Simulation summary

compound; symmetry; system; experiment; theory; remark; result
ordered W0.5Mo0.5Se2; -; 2D form; -; WC; -; hole effective mass m_h* harmonically averaged over directions 0.539 m_0
Pb2SnTiO6; Pmm2; -; -; GGA-PBE; -; "lattice constant a 3.875 Å; b 7.747 Å; length of lattice vector c 4.958 Å; D_calc 7.553 g/cm^3; average nearest-neighbour interatomic distance 2.042 Å"
ordered GaSb0.5As0.5; P3m1; -; -; GGA-PBEsol; -; "D_calc 5.446 g/cm^3; average nearest-neighbour interatomic distance 2.520 Å; lattice constant a 4.157 Å; length of lattice vector c 13.70 Å; avg. NN distance at the Sb site (4 neighbors) 2.605 Å"
SnSi7; P-4m2; -; -; GGA-PBEsol; -; calculated smallest valence-to-conduction band gap at the same k-point 0.246 eV
ordered SnS1.5Se0.5; -; 2D form, uniaxial strain ε_xx = +1.5%, x ∥ shortest lattice vector; -; GLLB-SC; -; calculated bandgap 2.0 eV
B2 CdY; Pm-3m; -; volume 25.72 Å³/atom (diffraction); optB88-vdW; -; average volume per atom 26 Å³/atom
wurtzite BN; -; under uniaxial strain of -0.8% in the [11-20] direction; unstrained BN (F-43m): volume 5.91 Å³/atom (diffraction); GGA-PBE; -; average volume per atom 6 Å³/atom
Pt3TeO6; R3; -; -; CHGNet 0.3.0 (machine-learned potential); doubtful: it relaxed to a cell whose proportions differ from the given one's by over 8%; "elastic modulus C44 4.66 GPa; Voigt-Reuss-Hill Poisson ratio ν_VRH 0.306"
Pb2TiTaO6; P4/mmm; +1.6% uniaxial strain along [110], other dimensions held; -; GGA-PBE; -; "average nearest-neighbour interatomic distance 2.167 Å; shortest Ti–neighbor distance in the first coordination shell 2.033 Å; longest Ti bond length in the first coordination shell 2.034 Å"
GeSi15; Amm2; -0.8% biaxial strain in the (010) plane; -; PET-OMAD-S (machine-learned potential); -; average volume per atom 20 Å³/atom
cubic PbTiO3; -; starting from the Pm-3m structure; "a = 3.96 Å (cubic perovskite); PbTiO3 (P4mm): density 7.9 g/cm³ (single crystal)"; GGA-PBEsol; -; "lattice constant a 3.921 Å; D_calc 8.346 g/cm^3; average nearest-neighbour interatomic distance 2.123 Å; shortest interatomic distance involving Pb 2.773 Å"
ordered In0.75Al0.25P; Cm; -; -; rVV10; -; average volume per atom 25 Å³/atom
orthorhombic ZnSiN2; -; under an applied pressure of 10 GPa; -; r2SCAN meta-GGA; -; hole effective mass m_h* harmonically averaged over directions 1.191 m_0
ordered Hf0.5Zr0.5SiO4; I-4m2; -; -; r2SCAN meta-GGA; -; "elastic modulus C33 490.5 GPa; elastic modulus C44 113.0 GPa"
Li2AsPS6; Cm; -; -; GW (G₀W₀@PBE); -; calculated smallest valence-to-conduction band gap at the same k-point 3.196 eV
cubic Rb2Se; -; -; -; PBE0; -; calculated smallest valence-to-conduction band gap at the same k-point 3.941 eV
Sn2Sb2SeTe4; Cm; -; -; PET-MAD-S 1.6 (machine-learned potential); -; average volume per atom 33 Å³/atom
Co3ZnCr2O8; C2; -; -; PBE+U; -; average volume per atom 11 Å³/atom
ScCuSTe; Pmm2; under uniaxial strain of -3% in the [001] direction; -; rSCAN; -; average volume per atom 21 Å³/atom
ordered W0.25Mo0.75S0.25Se1.75; -; 2D form; -; GFN1-xTB (tight binding); doubtful; hole effective mass m_h* harmonically averaged over directions 1.061 m_0
rhombohedral GeTe; -; -; GeTe (Fm-3m): volume 26.81 Å³/atom (diffraction); rSCAN; -; average volume per atom 28 Å³/atom
NbSe2; -; 2D form; -; GGA-PBEsol; without LO-TO splitting; highest optical phonon frequency at Γ 290 cm⁻¹
K2PbO3; Cmc21; -; a = 10.64, b = 7.09, c = 5.98 Å (on the paper's own axes); GGA-PBE; -; "D_calc 4.772 g/cm^3; average nearest-neighbour interatomic distance 2.319 Å; lattice constant a 10.81 Å; b 7.062 Å; length of lattice vector c 6.081 Å; avg. NN distance at the K site (6 neighbors) 2.873 Å"
KTiOSe; Pmm2; -; -; GGA-PBE; -; "density of states within about 0.2 eV of the Fermi energy 0.459 states/eV per atom; average electron speed at the Fermi level 1.688 10⁵ m/s; spin polarization near the Fermi level 98.64 %; largest single-site spin moment (m_max) 0.723 μB"